CuC4N6 (No. 136) was studied in DFT (PBEsol), where its highest spin moment of any atom equals 0.637 μB. Experiment gives CuC4N6 (Pnnm) an ordered moment of 1.05 μB (powder, for Cu).
Mo2CuZnO8 (No. 2) was studied in hybrid DFT (HSE06), where its highest spin moment of any atom equals 0.743 μB.